compound; space group; case; functional; remark; result; experiment
Rb2TaSBr5; I4mm; -; DFT-r2SCAN; -; "ε_∞ (isotropic average) 3.493; long-wavelength refractive index n_∞ averaged over polarisation directions 1.869; optical birefringence (extraordinary minus ordinary) 0.001"; -
SnAlAgTe2S2; C2, monoclinic; -; DFT-PBEsol; doubtful; "ε_∞ (isotropic average) 9.577; long-wavelength refractive index n_∞ averaged over polarisation directions 3.095"; -
Ti3GeN4O2; P1; -; DFT-r2SCAN; -; "ε_∞ (isotropic average) 5.078; long-wavelength refractive index n_∞ averaged over polarisation directions 2.253"; -
Sr4As2ClBr; P2/m, monoclinic; +2% (100) biaxial strain; EV93; -; "ε_∞ (isotropic average) 5.089; long-wavelength refractive index n_∞ averaged over polarisation directions 2.256"; -
Zn8SeTe7; P-4m2, tetragonal; -; DFT-PBEsol; doubtful: two programs disagree under PBEsol; "ε_∞ (isotropic average) 8.937; long-wavelength refractive index n_∞ averaged over polarisation directions 2.989"; -
Cs4H3Br; Pmmm, orthorhombic; -; DFT (LDA); -; "ε_∞ (isotropic average) 3.186; long-wavelength refractive index n_∞ averaged over polarisation directions 1.785"; -
Pd3Rb2Se4; Fmmm, orthorhombic; -; DFT-PBEsol; doubtful; "ε_∞ (isotropic average) 7.825; long-wavelength refractive index n_∞ averaged over polarisation directions 2.797"; -
tetragonal ZnP2; -; +3% (001) biaxial strain; DFT-PBEsol; doubtful; "ε_∞ (isotropic average) 10.40; long-wavelength refractive index n_∞ averaged over polarisation directions 3.224"; unstrained ZnP2 (P41212): refractive index = 3.115 (single crystal, at 632.8 nm, along c, 293 K)